| crystal | symmetry | case | method | remark | result | lab value |
|---|---|---|---|---|---|---|
| Fe$_3$N$_4$ | Fd-3m | - | PBEsol | - | density of states within about 0.4 eV of the Fermi level 0.683 states/eV per atom; spin polarisation near the Fermi level -25.39 %; largest spin moment on one atom 1.373 μB | - |
| rutile GeO2 | P42/mnm | +3% biaxial strain in the (001) plane, other dimensions held | PBE | - | energy relative to the unstrained cell 17.84 meV/atom; mean in-plane stress, positive in tension 9.292 GPa | - |
| InAs | Pa-3 | - | PBEsol | - | Vickers hardness (empirical estimate) 4.014 GPa; longitudinal speed of sound in a polycrystal 3.836 km/s; transverse speed of sound in a polycrystal 2.079 km/s; elastic Debye temperature 234.3 K | InAs (F-43m): Vickers hardness 3 GPa, longitudinal speed of sound 4.28 km/s, transverse speed of sound 2.35 km/s; InAs (zinc blende, F-43m): Debye temperature 247 K |
| MgGeO$_2$ | Pm | - | PBE+D3(BJ) | doubtful: it includes the strain energy of another functional's geometry | formation energy -1.79 eV/atom | - |
| Fe$_3$NiB$_2$ | Fmm2 | ε$_{biax}$ = +2% in the (001) plane | LDA | - | lattice constant a 4.174 Å; lattice constant b 7.068 Å; lattice constant c 6.900 Å; density 8.087 g/cm³; mean distance to the nearest neighbour 2.107 Å; shortest distance from Fe to its first shell of neighbours 2.104 Å | - |
| Nb$_2$CSi | R-3m | cell parameters taken from Mo$_2$CSi | PBEsol | - | density of states within about 0.2 eV of the Fermi level 0.664 states/eV per atom; mean Fermi velocity 4.951 10⁵ m/s | - |
| HgZn$_2$SeTe$_2$ | P3m1 | 6 GPa | Stillinger-Weber (force field) | - | lowest optical phonon at the zone centre (negative if imaginary) 44.71 cm⁻¹ | - |
| Hf3Si3N8 | Pm | - | PBEsol | doubtful | hole mass (harmonic mean over directions) 1.692 m_e | - |
| Ta$_2$Si | Fm-3m | - | PBE | - | calculated band gap 0.00 eV | Ta2Si (I4/mcm): band gap 0 eV (metallic, no gap) |
| MgCdSn$_2$O$_6$ | R3 | 6 GPa | MACE-MPA-0 (machine-learned potential) | - | volume 12.0 Å³/atom | - |
| MgTi2O4 | Fd-3m | -0.8% biaxial strain in the (001) plane | PBEsol | - | density of states within about 0.4 eV of the Fermi level 0.564 states/eV per atom; energy relative to the unstrained cell 0.972 meV/atom; mean in-plane stress, positive in tension -1.651 GPa | - |
| tetragonal PbO | - | - | rev-vdW-DF2 | - | electron effective mass 0.32 m_e | - |
| Rb2Cu2Cl3Br3 | Cm | - | PBEsol | - | shortest distance from Cl to its first shell of neighbours 2.302 Å; longest distance from Cl to its first shell of neighbours 2.496 Å | - |
| Sn$_3$Ge$_3$N$_8$ | R3 | ε$_{biax}$ = -2.4% in the (0001) plane | vdW-DF-cx | - | calculated smallest direct gap 1.033 eV | - |
| AlNbO$_4$ | Cmmm | - | PBE | without LO-TO splitting | highest zone-center phonon 806 cm-1 | - |
| Cr$_{11}$MnAs$_7$ | Pm | - | PBE | - | magnetic moment 0.48 μB/atom | - |